Compound	Space group	System	Theory	ΔEf [eV per atom]	experimental value
Mn₃Si₂V₃	R3m, No. 160	-	r2SCAN	-0.4	-
GeLi₄O₄	Cmcm, No. 63	-	HSE06	-2.1	-
Mo₁₃Nb₃	R3̄m, No. 166	-	r2SCAN	-0.1	-
OZnZr₃	Cmcm, No. 63	-	r²SCAN+rVV10	-1.4	-
CsHg₂Se₄Tl	I222, No. 23	-	HSE06	-0.6	-
Au2ZnGa2	P63/mmc	-	r2SCAN	-0.2	-
Cl₃HgK	Pnma, No. 62	-	r²SCAN+rVV10	-1.4	Cl3HgK (phase not stated): formation enthalpy -1.391 eV/atom
layered CoLiO₂	-	-	r²SCAN+rVV10	-1.8	formation enthalpy -678.1 kJ/mol, or -1.757 eV/atom (powder, 298 K, high-temperature oxide melt drop solution calorimetry)
Zr4NbZn3	P4/mmm	-	r2SCAN	-0.2	-
Mg₃S₄Zn	Pmn2₁, No. 31	-	r2SCAN	-1.5	-
Pb₃Sc₅	P6₃/mcm, No. 193	-	r2SCAN	-0.6	formation enthalpy -490.4 kJ/mol (high-temperature direct synthesis calorimetry)
Pr₂S₅Th	Pnma, No. 62	-	r2SCAN	-2.4	-
Ag₂PbSTe₂	Cmc2₁, No. 36	-	r²SCAN+rVV10	-0.1	-
1T-SiTe₂	-	-	rev-vdW-DF2	0.1	-
MgGa2Se2S2	R-3m	-	HSE06+D3	-1.0	-
BaO₆V₂	C222, No. 21	-	LDA	-2.9	formation enthalpy -2280 kJ/mol (298 K, thermochemical tables)
Hf4ZrC5	I4/m	-	r2SCAN	-1.1	-
CaCu₃S₃	R3̄, No. 148	-	r2SCAN	-0.9	-
Ge₂O₇Y₂	P1̄, No. 2	-	r2SCAN	-2.8	-
AlRh₃Sm₃	Cmcm, No. 63	-	r2SCAN	-0.9	-
chalcopyrite As₂CdSi	-	-	r2SCAN	-0.2	formation enthalpy -74.5 kJ/mol, or -0.193 eV/atom
Sn₃Te₄	Pm3̄m, No. 221	-	r2SCAN	-0.1	-
O₉SrTi₄	P4/n, No. 85	-	HSE06	-3.1	-
Al₅Co₆Fe	Cmmm, No. 65	-	r2SCAN	-0.5	-
As₂SY₃	Immm, No. 71	-	r²SCAN+rVV10	-2.0	-
Cl₄LuNa	Pbcn, No. 60	-	HSE06	-2.3	-
La3In7	Cmmm	-	r2SCAN	-0.6	-
CoAl5	I4/mcm	-	r2SCAN	-0.2	-
NiSc₂Si	Amm2, No. 38	-	r²SCAN+rVV10	-0.7	-
La₂O₅Zr	Pnma, No. 62	-	r2SCAN	-3.7	-
Br₂O₅Sb₄	P2₁/c, No. 14	-	rev-vdW-DF2	-1.2	-
AgDyHg	P6₃/mmc, No. 194	no spin	r2SCAN	-0.4	-